DFT results

Formula  Method  Mean atomic volume [A^3/atom]  experimental value
α-KHF2  LDA  12.1  volume 13.68 Å³/atom (diffraction)